Benchmark for UAsS (P4/nmm)

Bulk modulus
- calculated, PET-OMat-S (machine-learned potential): 90.74 GPa
- calculated, r2SCAN meta-GGA: 86.1 GPa
- calculated, DFT (PBEsol): 110.8 GPa
- calculated, MACE-MPA-0 (machine-learned potential): 94.69 GPa
- expt.: 105 GPa

Lattice constant c
- calculated, DFT (PBEsol): 7.929 Å
- expt.: 8.16 Å (X-ray diffraction)
- expt.: 8.128 Å (diffraction)

Volume
- calculated, mBEEF: 20.68 Å³/atom
- calculated, DFT (PBE): 20.18 Å³/atom
- calculated, PET-OMat-S (machine-learned potential): 19.97 Å³/atom
- calculated, SevenNet-l3i5 (machine-learned potential): 20.09 Å³/atom
- calculated, r2SCAN+rVV10: 21.09 Å³/atom
- calculated, MACE-MPA-0 (machine-learned potential): 20.03 Å³/atom
- calculated, r2SCAN meta-GGA: 21.43 Å³/atom
- calculated, DFT (PBEsol): 19.09 Å³/atom
- calculated, HSE06 hybrid DFT: 21.38 Å³/atom
- calculated, SevenNet-0 (machine-learned potential): 20.13 Å³/atom
- calculated, rVV10: 21.46 Å³/atom
- expt.: 20.41 Å³/atom (diffraction)
- expt.: 20.18 Å³/atom (diffraction)

Lattice constant a
- calculated, DFT (PBEsol): 3.801 Å
- expt.: 3.88 Å (X-ray diffraction)
- expt.: 3.874 Å (diffraction)
- expt.: 3.884 Å (X-ray powder diffraction)
- expt.: 3.86 Å (diffraction)

Density
- calculated, DFT (PBEsol): 10.01 g/cm³
- calculated, r2SCAN+rVV10: 9.05 g/cm³
- calculated, DFT (PBE): 9.46 g/cm³
- calculated, r2SCAN meta-GGA: 8.91 g/cm³
- expt.: 9.326 g/cm³ (PbFCl type, X-ray diffraction)

Band gap
- calculated, r2SCAN meta-GGA: 0.00 eV
- calculated, rVV10: 0.00 eV
- calculated, OFR2: 0.00 eV
- calculated, HSE06 hybrid DFT: 0.00 eV
- calculated, mBEEF: 0.00 eV
- calculated, r2SCAN+SOC: 0.00 eV
- calculated, DFT-LDA: 0.00 eV
- calculated, r2SCAN+rVV10: 0.00 eV
- calculated, HISS: 0.00 eV
- calculated, DFT (PBE): 0.00 eV
- calculated, DFT (PBEsol): 0.00 eV
- calculated, WC: 0.00 eV
- calculated, TM: 0.00 eV
- calculated, HSE12s: 0.00 eV
- expt.: 0 eV (a metal, no gap)